Formula; Symmetry; System; Functional; Result; experiment
PbHfO3; Pbam; -; HSE; "calculated lowest direct bandgap 3.91 eV; density ρ 10.18 g/cm3; ΔE vs. competing phases 33 meV/atom"; band gap 3.4 eV (perovskite, optical measurement)
monoclinic ordered Sr0.25Ca1.75Hf3O8; Cm; -; r²SCAN; "density ρ 6.79 g/cm3; ΔE vs. competing phases 65 meV/atom; cohesive energy 7.15 eV per atom"; -
La3Zn11; Immm; -; rev-vdW-DF2; mean atomic volume 19 Å3/atom; -
monoclinic Ba2SiTe4; P21/m; -; derived from HSE06, and from the study of self-trapping (r²SCAN, with the carrier's self-interaction removed), with any spin-orbit correction; calculated bandgap with any SOC correction, minus the depth of the hole polaron level 0.72 eV; -
monoclinic HgAg2SiSe2S2; C2; (100) surface; band alignment in G0W0 (on r²SCAN's bands); "E_vac − E_VBM at the G0W0 level 5.98 eV; EA (G0W0, most stable surface) 4.49 eV"; -
alpha-Ga4GeO8; C2/m; Cr on Ge's site; r²SCAN, against HSE06's band edges; "position of the defect's donor level below E_CBM 2.87 eV; energy of the defect's acceptor level (E_VBM = 0) 2.76 eV; depth of the deepest CTL from the closest band edge 1.49 eV"; -
orthorhombic PtSiS; Pca21; -; HSE; E_form -0.9 eV per atom; -
ZrCuSiAs-type LaZnAsO; P4/nmm; -; derived from a search for surface states (r²SCAN); semi-local surface gap normalised to the bulk value, Eg,surf/Eg,bulk 79 %; -
luzonite-type Ga0.75Al0.25As; -; -; r²SCAN; net magnetization 0.0 Bohr magnetons per atom; -
Ni3Ga; P63/mmc; -; r²SCAN; "modulus of rigidity 83 GPa; elastic modulus 219 GPa"; -
tetragonal Zn5Cu4; P4/mmm; -; r²SCAN+rVV10; mean atomic volume 13 Å3/atom; -
B2 AlNi; Pm-3m; -; r²SCAN, Reuss's bound at 300 K; r2SCAN Reuss-averaged bulk modulus at 300 K 168.3 GPa; bulk modulus 166 GPa
MgMoN2; P63/mmc; neutral N vacancy, N-rich; r²SCAN; defect formation energy 3.7 eV; -
suolunite (Ca2Si2O5(OH)2·H2O); -; -; r²SCAN; "density ρ 2.72 g/cm3; ΔE vs. competing phases -1 meV/atom; cohesive energy 5.29 eV per atom"; density 2.683 g/cm³ (suolunite)
triclinic ordered ScTa0.25Nb0.75P2O12S; P1; -; r²SCANh; net magnetization 0.0 Bohr magnetons per atom; -
tetragonal AlAgSiTe4; I-4; -; r²SCAN+rVV10; mean atomic volume 30 Å3/atom; -
cubic PdMgLiSb; F-43m; compare: mixture; LDA; "V0 (LDA) 16.37 Å3/atom; E_form calculated within the LDA -0.626 eV per atom"; -
hexagonal Pt3Pd2Sr; P6/mmm; -; GGA-PBEsol; net magnetization 0.0 Bohr magnetons per atom; -
monoclinic CdCu2GeTeS3; Cm; Mn-on-Ge substitution; r²SCAN, against HSE06's band edges; "energy of the defect's acceptor level (E_VBM = 0) 0.64 eV; depth of the deepest CTL from the closest band edge 0.57 eV"; -
rhombohedral As2Se3; R-3m; -; rev-vdW-DF2; calculated lowest direct bandgap 0.20 eV; As2Se3 (phase not stated): smallest direct gap 2.2 eV (single crystal, optical absorption and photoconduction)
rhombohedral YLa3O6; R-3; -; r²SCAN; "density ρ 5.71 g/cm3; ΔE vs. competing phases 3 meV/atom; cohesive energy 7.02 eV per atom"; -
tetragonal CuTi2Si2; P4/mbm; -; r²SCAN; "density ρ 5.05 g/cm3; ΔE vs. competing phases 80 meV/atom; cohesive energy 5.10 eV per atom; DOS(EF) 0.50 per eV per atom"; -
tetragonal Al3BaSi; I4mm; (112) surface; GGA-PBEsol; E_surf 0.7 J/m2; -
Li4Zr3S8; R-3m; element: S; r²SCAN, initial state alone; "average sulfur 2p3/2 XPS binding energy (initial-state estimate) 159.99 eV; range of initial-state S 2p3/2 binding energies across sites 1.08 eV"; -
orthorhombic Re3B; Cmcm; -; r²SCAN; mean atomic volume 12 Å3/atom; volume 12.21 Å³/atom (diffraction)
cubic GaZn3; Pm-3m; -; r²SCAN; mean atomic volume 15 Å3/atom; -
γ-Ti3O5; C2/c; -; r²SCAN+U; mean atomic volume 11 Å3/atom; volume 10.68 Å³/atom (300 K, diffraction)
BaCuSeF; P4/nmm; -; r²SCAN; "density ρ 6.08 g/cm3; ΔE vs. competing phases -26 meV/atom; cohesive energy 4.58 eV per atom"; -
cubic ZrSr6O8; Fm-3m; -; HSE; calculated band gap 5.3 eV; -
orthorhombic perovskite HfBaS3; -; (100) surface; r²SCAN+rVV10; E_vac − E_VBM 6.2 eV; -
cuspidine-type Ga2Gd4O9; -; -; PBEsol, at the ground state's structure; estimated energy of the trivalent cerium 5d state below the bottom of the conduction band -0.28 eV; -
tetragonal ZnPt4Ni3; I4/mmm; (116) surface; r²SCAN; E_surf 1.9 J/m2; -